CsMnI3 in P63/mmc by DFT-LDA -> volume 34 Å³/atom; vs experiment: volume = 40.42 Å³/atom (diffraction)
HgZn3S4 in Pm, +2% biaxial strain in the (010) plane by PET-OMAD-S (machine-learned potential) (remark: without LO-TO splitting) -> top optical phonon 326 cm-1
gamma-CuTi in P4/nmm, tetragonal, at a pressure of 15 GPa by DFT (PBEsol) -> change in volume -8.236 %
NbWMo3 in Fmm2, +1% biaxial strain in the (001) plane by DFT (PBEsol) -> volume 16 Å³/atom
Mg2ZnO3 in C2/m, +1.5% biaxial strain in the (001) plane by rigid-ion Morse (force field) -> energy relative to the unstrained cell 4.508 meV/atom, mean in-plane stress, positive in tension 5.036 GPa
Al3ScO6 in P-3m1, trigonal by DFT (PBE) -> hole mass (harmonic mean over directions) 0.819 m_e
Ni2CdCl6, freestanding sheet by vdW-DF2 -> electron affinity 5.9 eV
ordered PbGe2.5Si2.5 in P3m1, trigonal by DFT (PBEsol) (remark: doubtful: it includes the strain energy of another functional's geometry) -> energy of formation 0.2 eV/atom
Nb3TiN2 in Imm2, orthorhombic by r2SCAN meta-GGA -> volume 13 Å³/atom
Ta4C3 in R3m by DFT (PBEsol) -> density of states within about 0.2 eV of the Fermi level 0.257 states/eV per atom
GaVO4 in Cmmm by DFT-LDA (remark: doubtful: it includes the strain energy of another functional's geometry) -> energy of formation -2.3 eV/atom
Zr2MgN3Cl in P4/mmm, tetragonal by AM05 (remark: doubtful) -> density of states within about 0.2 eV of the Fermi level 0.140 states/eV per atom
IrNiGeSi in Pmc21 by r2SCAN meta-GGA (remark: doubtful: it includes the strain energy of another functional's geometry) -> energy of formation -0.4 eV/atom
AgW in Cmmm, orthorhombic by DFT (PBEsol) -> energy of formation 0.6 eV/atom
GaBNSb in Pmm2, orthorhombic, using the AlBNSb cell parameters by vdW-DF-C09 -> density of states within about 0.2 eV of the Fermi level 0.266 states/eV per atom
MoVSi4 in C2/m, monoclinic by SevenNet-0 (machine-learned potential) -> shear modulus (Hill average) 71.95 GPa, Young's modulus (Hill average) 192.8 GPa, Poisson's ratio (Hill average) 0.340, longitudinal speed of sound in a polycrystal 7.411 km/s, transverse speed of sound in a polycrystal 3.647 km/s, elastic Debye temperature 515.1 K
ordered Mg0.375Cd0.625 in P3m1, trigonal, uniaxially strained by -3% along [1-100] by MACE-MPA-0 (machine-learned potential) -> volume 22 Å³/atom
ordered Cs0.25Rb0.75Au in P4/mmm, tetragonal, P4/mmm-type order, 33% pairs of dissimilar atoms by PET-OMAD-S (machine-learned potential) -> volume 34 Å³/atom
Ta2YScO8 in C2, monoclinic by DFT (PBEsol) -> hole mass (harmonic mean over directions) 1.982 m_e, shear modulus (Hill average) 70.77 GPa, Young's modulus (Hill average) 186.3 GPa, Poisson's ratio (Hill average) 0.316, longitudinal speed of sound in a polycrystal 5.918 km/s
In2NBr in R3m, rhombohedral, at a pressure of 2 GPa by DFT (PBEsol) -> volume 22 Å³/atom
AlSc2N3 in P-3m1, trigonal by MACE-MPA-0 (machine-learned potential) -> volume 11 Å³/atom
InAu2Ag in F-43m, cubic by DFT (PBE) (remark: doubtful: it includes the strain energy of another functional's geometry) -> energy of formation -0.1 eV/atom
thortveitite-type zinc pyrophosphate by PW91 (remark: doubtful: it includes the strain energy of another functional's geometry) -> energy of formation -1.9 eV/atom; vs experiment: Zn2P2O7 (C2/c): formation enthalpy = -600 kcal/mol, or -2.365 eV/atom (single crystal, 298.15 K)
schafarzikite-type CoSb2O4 by DFT (PBE) -> volume 16 Å³/atom